First-principles data

| crystal | space group | system | experimental value | method | remark | result |
|---|---|---|---|---|---|---|
| y-Y₂Si₂O₇ | - | shear strain of +4.5% between the [001] and [010] directions | - | DFT-PBEsol | - | theoretical direct gap E_g,dir 5.258 eV |
| intermetallic TaRh₂Al₅ | I4/mmm | under 6 GPa pressure | - | DFT-HSE06 | - | V/N 14 Å3/atom |
| S5 Se2 Te1 Zn8 | P3m1 | - | - | DFT (LDA) | doubtful: it includes the strain energy of another functional's geometry | formation energy -0.7 eV per atom |
| S4 Se1 Sr3 Te1 Zn3 | C2 | - | - | PET-MAD-S 1.6 (machine-learned potential) | without LO-TO splitting | highest phonon wavenumber at q = 0 (without LO–TO splitting) 309 1/cm |
| Al6 S1 Se5 | P3m1 | - | - | rev-vdW-DF2 | - | formation energy -0.8 eV per atom |
| intermetallic ScRu₂ | Fd3̄m | - | - | DFT-r2SCAN | - | V/N 16 Å3/atom |
| B3 Ca2 N6 Na1 Sr2 | Fmmm | - | - | DFT-r2SCAN | - | V/N 14 Å3/atom |
| rubidium titanium bromide (RbTiBr₃) | P6₃/mmc | under biaxial strain of -2.4% in the (112̄0) plane, other dimensions fixed | - | DFT-r2SCAN | doubtful: the k-mesh, or the interpolation on it, may be too coarse | maximum local spin moment 1.090 μB |
| intermetallic Sr₄MgZn₃ | I4₁/amd | - | - | PET-OMAD-S (machine-learned potential) | - | V/N 29 Å3/atom |
| vanadium tin selenide (VSn₂Se₆) | P3̄1m | - | - | DFT (LDA) | not the ground state; doubtful | formation energy -0.4 eV per atom |
| Br5 I1 Mg2 Mn1 | Cm | ferromagnetic | - | r²SCAN+rVV10 | - | maximum local spin moment 4.594 μB |
| intermetallic Sc₂AuTl | P4/mmm | - | - | vdW-DF3-opt1 | - | formation energy -0.6 eV per atom |
| tungsten molybdenum oxide (WMoO₆) | R3m | -0.5% equibiaxial strain in (0001) | - | DFT-HSE06 | - | theoretical direct gap E_g,dir 3.359 eV; elastic strain energy 0.627 meV per atom; average in-plane normal stress (+ tensile, − compressive) -1.217 GPa |
| intermetallic PtAu₂Cu₄ | Cmmm | - | - | DFT-r2SCAN | - | V/N 14 Å3/atom |
| Br1 Cu1 La1 Nb2 O7 | P4/mmm | - | a = 3.899, c = 11.706 Å (powder) | DFT-r2SCAN | - | a-axis lattice constant 3.889 Å; cell length c 11.71 Å; ρ_calc 5.440 g/cm3; nearest-neighbor distance averaged over all atoms 2.047 Å |
| intermetallic MgIrCuZn | Pmmm | - | - | DFT-PBEsol | - | formation energy -0.2 eV per atom |